With PBE+D3(BJ), we obtain for GeSi4C5 in I-4m2, tetragonal (remark: doubtful: it includes the strain energy of another functional's geometry) a formation enthalpy of -0.21 eV/atom.
Calculations on Ga4As3 in R-3m, rhombohedral with DFT (LDA) (remark: doubtful: it includes the strain energy of another functional's geometry) yield a formation enthalpy of -0.05 eV/atom.
Calculations on Na3CaLuSe4 in P-43m with rSCAN (remark: doubtful: it includes the strain energy of another functional's geometry) yield a formation enthalpy of -1.44 eV/atom.
With PBE+U, we obtain for CuFeZr2F11 in C2/m, monoclinic a formation enthalpy of -3.41 eV/atom.
With DFT-PBE, we obtain for Cd3HgZn2Te6 in P3m1 a formation enthalpy of -0.39 eV/atom.
Calculations on Ba3Hf2SnO9 in P4/mmm, tetragonal with DFT (LDA) (remark: doubtful: it includes the strain energy of another functional's geometry) yield a formation enthalpy of -3.32 eV/atom.
Calculations on SnZrReSe6 in P3m1, trigonal with rev-vdW-DF2 yield a formation enthalpy of -0.52 eV/atom.
With DFT-PBEsol, we obtain for Hg2ZnSe3 in P3m1, trigonal a formation enthalpy of -0.32 eV/atom.
Calculations on Cd2SeTe in P-4m2, tetragonal with DFT-r2SCAN yield a formation enthalpy of -0.64 eV/atom.
Calculations on BiSbTe3 in C2/m with PBE+D3(BJ) yield a formation enthalpy of -0.12 eV/atom.
Calculations on PbHgZn3S5 in R3m, rhombohedral with SevenNet-l3i5+D3(BJ) (machine-learned potential) yield a formation enthalpy of -0.60 eV/atom.
With AM05, we obtain for BeZnS2 in P3m1, trigonal a formation enthalpy of -0.83 eV/atom.
Calculations on WGeSi in Cm with PW91 (remark: doubtful: it includes the strain energy of another functional's geometry) yield a formation enthalpy of -0.06 eV/atom.
Calculations on AgCuCl2 in P4/mmm with DFT-PBE yield a formation enthalpy of -0.29 eV/atom.
Calculations on Cu2GeSe3 in Cm with DFT-PBEsol yield a formation enthalpy of -0.18 eV/atom. Measurements on Cu2GeSe3 (Cc) find a formation enthalpy of -173.9 kJ/mol (powder, 298 K, EMF with a solid Cu+ electrolyte).
With revPBE, we obtain for layered lithium cobalt dioxide in R-3m, rhombohedral (remark: doubtful: it includes the strain energy of another functional's geometry) a formation enthalpy of -1.31 eV/atom. In experiments on LiCoO2 (R-3m), the formation enthalpy is -679.6 kJ/mol (powder, 300 K).
Calculations on Mg3CdZn4O8 in Pm, monoclinic with DFT-r2SCAN (remark: doubtful: it includes the strain energy of another functional's geometry) yield a formation enthalpy of -2.02 eV/atom.
With RPBE, we obtain for ε-titanium(II) oxide (remark: doubtful: it includes the strain energy of another functional's geometry) a formation enthalpy of -2.33 eV/atom. When TiO (cubic, Fm-3m) is measured, the formation enthalpy is -519.7 kJ/mol (298 K).
With DFT-PBEsol, we obtain for K2SnGeCl6 in P4/mmm, tetragonal a formation enthalpy of -1.33 eV/atom.
Calculations on WSi3O8 in C2, monoclinic with DFT (LDA) (remark: doubtful: it relaxed to a cell whose proportions differ from the given one's by over 8%) yield a formation enthalpy of -2.64 eV/atom.
With DFT-r2SCAN, we obtain for CaIn2Si2 in P4mm, tetragonal (remark: doubtful: it includes the strain energy of another functional's geometry) a formation enthalpy of 0.02 eV/atom.
With DFT-PBE, we obtain for PbHfO2S in P4/mmm, tetragonal a formation enthalpy of -1.97 eV/atom.
Calculations on HfSnSSe3 in P3m1, trigonal with PBE+D3(BJ) yield a formation enthalpy of -0.89 eV/atom.
Calculations on MgZnO2 in I-42d, tetragonal with SevenNet-l3i5 (machine-learned potential) yield a formation enthalpy of -2.02 eV/atom.